Calculated properties

CoSiN2 (space group I-42d)
functional: r2SCAN+rVV10
volume: 10 Å³ per atom

TcB3O8 (space group P212121)
functional: r2SCANh
volume: 13 Å³ per atom

CsIrS2O8 (space group R-3)
functional: HSE06 hybrid DFT
volume: 15 Å³ per atom

HgCuSeBr (space group Pmma)
functional: HSE06+D3
volume: 25 Å³ per atom
measured: volume = 25.45 Å³/atom (diffraction)

WSeCl4 (space group I4)
functional: r2SCAN+rVV10
volume: 28 Å³ per atom

Be2MgN2 (space group P-3m1)
functional: r2SCAN meta-GGA
volume: 8 Å³ per atom
measured: volume = 7.70 Å³/atom (diffraction)

ordered Ga1.5Al0.5TaSbO8 (space group P2)
functional: r2SCAN meta-GGA
volume: 10 Å³ per atom

ThCu2RaS4 (space group Cm)
functional: r2SCAN meta-GGA
volume: 26 Å³ per atom

NiCo2Nb2TiSi3 (space group P2_1/c)
functional: r2SCAN meta-GGA
volume: 13 Å³ per atom

LiIr2Ge (space group Fm-3m)
functional: r2SCAN meta-GGA
volume: 13 Å³ per atom

Pt2Ir (space group P-3m1)
functional: r2SCAN meta-GGA
volume: 15 Å³ per atom

Ni3In2Bi (space group P6/mmm)
functional: r2SCAN meta-GGA
volume: 18 Å³ per atom

HgAg2SiO4 (space group Fmm2)
functional: r2SCAN+rVV10
volume: 14 Å³ per atom

AcO (space group P-3m1)
functional: r2SCAN+rVV10
volume: 24 Å³ per atom

Rb3BO3 (rubidium orthoborate) (space group P2_1/c)
functional: r2SCAN meta-GGA
volume: 19 Å³ per atom

V4Sc2AgKO14 (space group Pc)
functional: HSE06 hybrid DFT
volume: 17 Å³ per atom

HgBeTe2 (space group Pna21)
functional: r2SCAN+rVV10
volume: 28 Å³ per atom

Hf3Pb2O8 (space group C2/m)
functional: r2SCAN meta-GGA
volume: 16 Å³ per atom

GaMgLiCs3As3 (space group Aem2)
functional: HSE06+D3
volume: 28 Å³ per atom

SnCa2O2 (space group P4/nmm)
functional: r2SCAN+rVV10
volume: 17 Å³ per atom

Heusler Cu2TiIn (space group Fm-3m)
functional: r2SCAN meta-GGA
volume: 15 Å³ per atom
measured: volume = 15.05 Å³/atom (diffraction)

NaSiSe2 (space group P2/m)
functional: r2SCAN+rVV10
volume: 25 Å³ per atom

In2Tl2SiS6 (space group I4/mcm)
functional: r2SCAN+rVV10
volume: 26 Å³ per atom

NiSi (nickel monosilicide) (space group P4/nmm)
functional: r2SCAN meta-GGA
volume: 11 Å³ per atom
measured: NiSi (Pnma): volume = 12.15 Å³/atom (diffraction)